Computed values

We ran vdW-DF-cx on ZnIn2TiO6 (R3) and found that its average volume per atom is 11.6 Å3/atom.
We ran PBEsol+U on ordered Mg0.5Hg0.25Zn0.25Te0.25S0.75 (Cm) and found that its average electron effective mass is 0.16 m0.
When Ca3S2Te (P-3m1) (-1.5% biaxial strain in the (0001) plane) is calculated with DFT-LDA, the calculated VBM–CBM gap is 1.02 eV.
We ran hybrid DFT (HSE06) on ordered In0.5Al0.5P0.75Sb0.25 (R3m) and found that its polycrystalline transverse sound velocity is 3.005 km s⁻¹ and its Debye temperature from elastic wave velocities is 340.0 K.
When ordered GeS0.5Te0.5 (Cm) (under biaxial strain of +1% in the (001) plane) is calculated with PET-MAD-S 1.6 (machine-learned potential) (remark: doubtful: it relaxed to a cell whose proportions differ from the given one's by over 8%), the average volume per atom is 25.2 Å3/atom.
When CrGeS2 (R-3m) is calculated with hybrid DFT (HSE06) (remark: not the ground state), the density of states within about 0.2 eV of the Fermi energy is 0.192 states/eV per atom, the spin polarization around the Fermi energy is 24.46 % and the largest on-site spin moment is 2.911 Bohr magnetons.
We ran SevenNet-0 (machine-learned potential) on MnIn (P6/mmm) ([11-20] axis strained uniaxially by +2%) and found that its lowest zone-center optical phonon frequency (negative if imaginary) is 45.07 1/cm.
When CdPSeS2 (C2/m) is calculated with r²SCAN+D3(BJ), the calculated min. direct gap is 2.534 eV.
We ran DFT (r2SCAN) on ordered MoGe0.25Sn0.75 (P-43m) and found that its density of states within about 0.2 eV of the Fermi energy is 0.220 states/eV per atom, its spin polarization around the Fermi energy is 13.26 % and its largest on-site spin moment is 1.901 Bohr magnetons.
We ran DFT (r2SCAN) on Ba3Sc3Ge2SbO14 (P321) and found that its lowest zone-center optical phonon frequency (negative if imaginary) is -75.69 1/cm, its average high-frequency dielectric constant is 3.376, its orientationally averaged refractive index in the long-wavelength limit is 1.837 and its linear birefringence (e-ray index minus o-ray index) is 0.022.
We ran TM on Na2TiCrSe4 (P2/m) (remark: doubtful) and found that its density of states within about 0.2 eV of the Fermi energy is 0.392 states/eV per atom.
We ran rev-vdW-DF2 on 1T-NbTe2 (P-3m1) (-1.5% uniaxial strain along [1-100]) and found that its average volume per atom is 27.6 Å3/atom. In experiments on unstrained NbTe2 (C2/m), the volume is 26.20 Å³/atom (diffraction).